Calculations on α-Cd3P2 (P42/nmc) with DFT (PBEsol) yield a V/N of 23 Å³ per atom. In the lab, Cd3P2 (Pn-3m) shows a volume of 22.25 Å³/atom (diffraction).
Calculations on β-AuTi$_3$ with LAK yield a total magnetic moment per atom of 0.0 μ_B/atom.